RbCuWO4 (I-4), -3% biaxial strain in the (001) plane | DFT-HSE06 (remark: doubtful: two programs disagree under PBEsol) | unit-cell edge length c: 8.232 Å | d_max from Rb to its first coordination shell: 3.410 Å | εzz (z normal to the (001) plane): 4.626 %
low-temperature monoclinic barium bismuth oxide (P2₁/c), +1% (001) biaxial strain | DFT-r2SCAN | volume per atom: 17 Å^3/atom [expt.: unstrained BaBiO3 (P21/c): volume 16.36 Å³/atom (diffraction)]
PdCo₃Fe (P1), ordered, space group P1 | DFT-r2SCAN (remark: doubtful: it includes the strain energy of another functional's geometry) | formation energy: 0.0 eV/atom
Cd₂Mn (P4/mmm), at the lattice parameters of MnAl₂ | DFT-r2SCAN (remark: doubtful) | Fermi velocity averaged over the Fermi surface: 5.785 10⁵ m/s | modulus of rigidity (Hill average): 65.69 GPa | VRH Young's modulus: 179.1 GPa | stiffness matrix element C11: 349.9 GPa | stiffness matrix element C12: 90.37 GPa | stiffness matrix element C13: 177.9 GPa
Bi₂CdMgNaRb (Pmm2) | MACE-MPA-0 (machine-learned potential) | volume per atom: 35 Å^3/atom
211 MAX phase AlNb₂C, uniaxial [112̄0] strain of +2.4% | DFT-PBEsol | volume per atom: 14 Å^3/atom
Na₂LiF₆ (P321) | DFT-PBEsol (remark: doubtful: a missing or small moment may come from starting with too little spin, or none) | electronic density of states near the Fermi level (within about 0.2 eV): 1.810 states/eV per atom
IrYP (P6̄m2) | LAK | formation energy: -1.3 eV/atom
VPdGa (P63/mmc) | DFT-r2SCAN (remark: not the ground state; doubtful) | electronic density of states near the Fermi level (within about 0.2 eV): 1.000 states/eV per atom
Os₂SrO₆ (P6₃/mcm) | r2SCANh (remark: doubtful) | computed minimum vertical band gap: 0.481 eV
LuLa₃Mg₂O₈ (Amm2) | DFT-HSE06 | computed minimum vertical band gap: 4.230 eV
Ta₈Si (I4/mmm) | MACE-MPA-0 (machine-learned potential) (remark: doubtful: the cell is unstable against strain in DFT) | incompressibility: 210 GPa
Cu2ZnSiSSe3 (Cm), Cm order with 50% unlike pairs | DFT-PBEsol | relative energy vs. the Cm ordering with 67% heteroatomic pairs: 2.225 meV per atom
Ni₅Co₂Fe₂ (C2/m) | DFT-PBEsol | computed electronic band gap: 0.0 eV
PbPt₂Ge₂ (P6₃/mmc) | BEEF-vdW | formation energy: -0.3 eV/atom
GaAlFeTa₆ (P6̄), uniaxial [0001] strain of -0.5% | DFT-PBEsol | volume per atom: 16 Å^3/atom